Computed values

PBEsol gives CSnTaZr in P3m1 (ordered, space group P3m1, 17% unlike pairs) an average volume per atom of 16 A^3/atom.

MS0 gives C5H12N2S in P21/c a theoretical lowest direct band-gap energy E_dir of 4.474 eV.

MACE-MPA-0 (machine-learned potential) gives Al4In2NdY in P4/mmm an average volume per atom of 22 A^3/atom.

TASK predicts that Ag2HgSnS2Te2 in Fmm2 (remark: doubtful: the gap is so narrow that the bands may be inverted) has a conduction-band effective mass of 0.08 m_e.

MS1 gives Cs2Cu2Te4Zr in C222 a theoretical bandgap of 1.5 eV.

PBEsol predicts that Ga3Ge2 in R-3m has an average volume per atom of 19 A^3/atom.

r2SCAN+D3(BJ) gives C5H4Br2OS2 in C2/c a cell parameter a of 14.88 Å, a b-axis length of 7.857 Å, a c-axis length of 7.380 Å, a mass per unit volume of 2.429 g/cc, a mean NN distance of 1.364 Å and a conventional unit cell angle β of 105.4 deg. In experiments on C5H4Br2OS2 (C2/c), a = 14.903, b = 7.88, c = 7.401 Å (single crystal, 100 K, single-crystal diffraction, on the paper's own axes).

N12 gives LiPtTaZn in F-43m a C44 of 133.9 GPa, a ν (Hill average) of 0.287, a longitudinal wave velocity of the polycrystalline aggregate of 4.624 km s⁻¹, a S-wave velocity of the polycrystalline material of 2.527 km s⁻¹ and a Debye characteristic temperature from elastic data of 346.2 K.

r2SCAN+D3(BJ) predicts that C6H2Ga2Cl2O4 in P-1 has a mass per unit volume of 2.819 g/cc, a mean NN distance of 1.438 Å, a cell parameter a of 4.734 Å, a b-axis length of 6.140 Å, a c-axis length of 7.476 Å and an average distance from the Ga site to its 2 nearest neighbors of 1.926 Å.

PBEsol predicts that Li2Rb2Se4Zr in C222 has a mass per unit volume of 3.745 g/cc, a mean NN distance of 2.778 Å, a cell parameter a of 6.227 Å, a b-axis length of 13.58 Å, a c-axis length of 6.205 Å and an average distance from the Se site to its 3 nearest neighbors of 2.578 Å.

r2SCAN+rVV10 predicts that PdSeTa2Te5 in Cm has an E_form of -0.4 eV/atom.

MACE-MPA-0 (machine-learned potential) predicts that AgAlPbTe4 in I-4 has a K0 of 20 GPa.

r2SCAN+D4 predicts that C9H11ClN2O in P-1 (at 0.5 GPa) (remark: doubtful) has a conduction-band effective mass of 5.11 m_e.

TASK predicts that CH3Br in P21/c has a conduction-band effective mass of 1.33 m_e.

MACE-MPA-0 (machine-learned potential) gives Ge2Nb2TaV in Immm (remark: without LO-TO splitting) an ω_max(Γ) of 273 cm^-1.

r²SCAN predicts that Fe3NiO6 in Cmmm has a maximum first-shell Fe–neighbour separation r_max of 1.947 Å.

PBEsol predicts that Ba2CaRuSe6 in I4/m has an average volume per atom of 27 A^3/atom.

PBEsol gives CuPdZr2 in P4/mmm (-1% strain applied along the [110] axis) a N(E) within ~0.2 eV of EF of 1.078 states/eV per atom, an average vF of 3.314 10⁵ m/s, a strain-induced change in total energy of 0.378 meV per atom and a tension-positive uniaxial stress of -0.825 GPa.

r²SCAN gives CuRuW in I4mm (using the NbRuCu cell parameters) a magnetic moment per atom of 0.3 μ_B/atom.

r²SCAN predicts that CaGa4O7 in C2/c (+0.8% strain applied along the [100] axis) (remark: doubtful) has an orientationally averaged effective hole mass (harmonic average) of 1.802 m_e.

HSE06 gives AgCu2Sn4 in C2/m a K0 of 69 GPa.

r²SCAN predicts that Ca3NP2Y in Immm (-1.5% strain applied along the [001] axis) has an average volume per atom of 22 A^3/atom.

PET-OMAD-S+D3(BJ) (machine-learned potential) predicts that O1-NiO2 (-1.6% strain applied along the [1-100] axis) has an average volume per atom of 10 A^3/atom.

rev-vdW-DF2 predicts that C4F4N4SSe3Sn4 in Pm ((001)-plane biaxial strain: -1.5%) has an average volume per atom of 20 A^3/atom.

RPA@r2SCAN predicts that HfSe4Ta in P-3m1 has an E_form of -1.1 eV/atom.

PBEsol predicts that GeSc2Ti in Cmcm (remark: doubtful: it relaxed to a cell whose proportions differ from the given one's by over 8%) has an average volume per atom of 18 A^3/atom.

MS-PBEl predicts that Mn4N in Pm-3m (remark: doubtful) has an average volume per atom of 12 A^3/atom. Experimentally, it has a volume of 11.57 Å³/atom (diffraction).

HSE06+D3 gives C12Cl8N4S2 in C2/m (at 2 GPa) an average volume per atom of 15 A^3/atom.

r²SCAN gives CrNiCo4Al2 in R-3m a N(E) within ~0.2 eV of EF of 0.601 states/eV per atom, a spin polarisation near the Fermi level of 28.14 %, a shear modulus (VRH average) of 99.25 GPa, a Young's modulus E in the Hill approximation of 256.1 GPa, a C11 of 382.9 GPa and a C12 of 136.8 GPa.

PBEsol gives Ag3AsS4 in Pmn21 (remark: doubtful: the gap is so narrow that the bands may be inverted) a conduction-band effective mass of 0.08 m_e.

PET-MAD-S 1.6 (machine-learned potential) gives HfTi3Ge4 in Pmmm an E_form of -0.5 eV/atom.

r2SCAN+rVV10 gives B2F2O3Sr in P31m a theoretical bandgap of 8.2 eV.